Simulation summary

CoSb3 (Im-3), Ru substituting for Co, 1 in 8 | r²SCAN | calculated widest gap near the Fermi level: 0.270 eV | calculated gap between filled and empty levels: 0.000 eV [observed: undoped CoSb3 (skutterudite, Im-3): band gap 0.23 eV]
ordered Sn2Si0.5Ge0.5N4 (Pm), substitutional Al impurity at the Sn site (Al_Sn) (site 3 of 4), 25% Al doping | HSE06 | calculated widest gap near the Fermi level: 0.991 eV | calculated gap between filled and empty levels: 0.000 eV | largest spin moment on one atom: 0.359 μB
WMo3S8 (Pmm2), neutral S vacancy (site 4 of 4), 24-atom cell | PBE+D3(BJ) | calculated widest gap near the Fermi level: 0.279 eV | calculated gap between filled and empty levels: 0.279 eV
WSiO4 (I-4m2), substitutional Sb impurity at the W site (Sb_W), 1 in every 4 substituted | HSE06@PBE | calculated widest gap near the Fermi level: 1.563 eV | calculated gap between filled and empty levels: 1.513 eV | net spin moment of the cell: 1 μB | largest spin moment on one atom: 0.591 μB
3R-MoSe2 | GFN1-xTB (tight binding) (remark: doubtful: it relaxed to a cell whose proportions differ from the given one's by over 8%) | calculated widest gap near the Fermi level: 1.003 eV | calculated gap between filled and empty levels: 1.003 eV [observed: MoSe2 (R3m): optical gap 1.54 eV (nanostructure, 1 layer, photoluminescence)]
α-quartz GeO2, neutral missing Ge atom (v_Ge), periodic cell with 27 atoms | HSE06@PBE (remark: doubtful) | calculated widest gap near the Fermi level: 2.115 eV [observed: undoped GeO2 (hexagonal, quartz type, P3121): band gap 6.6 eV]
Ga3Al2Sb5 (Cm) | PBE0@PBE | calculated widest gap near the Fermi level: 1.717 eV | calculated gap between filled and empty levels: 1.717 eV [observed: Al0.4Ga0.6Sb (alloy, F-43m): band gap 1.16 eV (300 K, cast ingot, p-type 8.6e17 to 2.8e18 cm-3, optical)]
InGaAlP3 (P3m1), substitutional Hg impurity at the In site (Hg_In), 1 in every 4 substituted | PBEsol (remark: doubtful: the moment doesn't fit the electron count, so bands are partly filled on this k-mesh) | calculated widest gap near the Fermi level: 0.799 eV | calculated gap between filled and empty levels: 0.000 eV